Calculated properties

DFT-PBEsol predicts that Sc₄Sb₃AsO₁₂ (#160) has a directional harmonic mean hole mass ⟨1/mh*⟩⁻¹ of 1.722 m_e, a Voigt–Reuss–Hill shear modulus of 33.21 GPa, an E_VRH of 88.36 GPa, a single-crystal elastic constant C11 of 179.9 GPa, a single-crystal elastic constant C12 of 96.81 GPa and a single-crystal elastic constant C13 of 46.38 GPa.

r²SCAN+rVV10 predicts that a Sc-on-W substitution (next to 2 S and 4 Se) in Ta₂W₂SSe₇ (#6) (1 in 8) has a N(E) within ~0.4 eV of EF of 0.382 states/eV per atom.

SCAN+rVV10 predicts that As substituting for Al (next to 6 Al and 8 Ru) in Ru2Al3 (I4/mmm) (6.67% As) has a N(E) within ~0.4 eV of EF of 0.217 states/eV per atom.

DFT (r2SCAN) predicts that Ga6Al2N5As3 (P1) has a N(E) within ~0.4 eV of EF of 0.041 states/eV per atom.

MVS predicts that the (11-20) surface of Ca2Au2AsSb (P3m1) (9.0 Å film) has a theoretical bandgap of 1.49 eV.

DFT (r2SCAN) gives a neutral N vacancy (site 3 of 4) in HfZr₂N₂O₃ (#8) (32-atom cell) a mean outward NN displacement Δr around the defect of 0.035 Å and a largest atomic shift in the host crystal of 0.126 Å.

TPSS predicts that an Ag-on-Ni substitution in L10 NiPt (25% Ag) has a N(E) within ~0.4 eV of EF of 1.248 states/eV per atom, a degree of spin polarisation around EF of -37.51 %, a total spin moment per cell of 3.381 Bohr magnetons and a largest local spin magnetic moment μ_spin of 0.796 Bohr magnetons.

Stillinger-Weber (force field) predicts that CdHgZn6TeSe7 (Cm) has a bulk elastic modulus of 66 GPa.

hybrid DFT (HSE06) gives a neutral Ba vacancy in BaAgIn₆ (#123) (32-atom cell, from the pure elements) (remark: doubtful: it includes the strain energy of another functional's geometry) a ΔEf of 3.11 eV.

DFT (LDA) predicts that the (110) facet of Mg₂ScZn (#99) (4.4 Å film) has a N(E) within ~0.2 eV of EF of 0.940 states/eV per atom.

DFT (r2SCAN) gives a two-dimensional crystal of bismuth selenobromide a theoretical maximum gap around the Fermi energy of 1.909 eV and a theoretical highest occupied to lowest unoccupied eigenvalue gap of 1.909 eV.

hybrid DFT (HSE06) predicts that a (101) film of TaAl6 (about 8 Å thick ({771} on the underlying cubic axes), with In for the outermost Al) has an electron work function of 4.25 eV.

r²SCAN+D3(BJ) predicts that a neutral Rb vacancy in Rb2TeO4 (I4/mmm) (35-atom cell) has a total spin moment per cell of 1 Bohr magnetons and a largest local spin magnetic moment μ_spin of 0.065 Bohr magnetons.

optB88-vdW gives Hf₂RuAu₆ (#12) a N(E) within ~0.2 eV of EF of 0.363 states/eV per atom.

DFT-PBEsol gives Au₃Sn₃Bi (#148) (remark: without LO-TO splitting) a highest-frequency Γ mode without LO–TO splitting of 148 1/cm.

hybrid DFT (HSE06) predicts that the (112̄0) facet of Ba₂AuP (#160) (4.6 Å film) has a theoretical lowest direct band-gap energy E_dir of 1.721 eV.

DFT (r2SCAN) gives Ge substituting for Ti in Sn2TiO4 (P42/mbc) (1 in 4) a theoretical maximum gap around the Fermi energy of 1.211 eV and a theoretical highest occupied to lowest unoccupied eigenvalue gap of 1.211 eV. Experiment gives Sn2TiO4 (P42/mbc) an optical gap of 1.5 eV (roughly, the onset of the photovoltage, at an unstated temperature, by surface photovoltage spectroscopy, on a powder).

r²SCAN+SOC gives the (0001) facet of Sc₄HfAl₂ (#166) (7.3 Å film) an electron work function of 2.82 eV.

DFT-PBEsol predicts that the (010) facet of Zr₂Ta₃Ge₄ (#14) (10.4 Å film) has a N(E) within ~0.2 eV of EF of 0.514 states/eV per atom.

HSE03 gives the (110) facet of ZrNb₂Mo (#123) (9.1 Å film) a theoretical bandgap of 0.00 eV.

vdW-DF2 gives a neutral Ag vacancy (site 2 of 2) in AgS₂ (#9) (36-atom cell, S-rich) (remark: doubtful: it includes the strain energy of another functional's geometry) a ΔEf of 0.55 eV.

DFT (r2SCAN) gives the (010) surface of ZrRhAs (Pnma) (3.9 Å film) an electron work function of 4.17 eV.

DFT-PBEsol gives AgCu₂Al₅ (#8) a N(E) within ~0.4 eV of EF of 0.284 states/eV per atom.

HISS gives Cd substituting for Ag in Y2RuAgC (P4/mmm) (1 in 6) a N(E) within ~0.4 eV of EF of 0.351 states/eV per atom.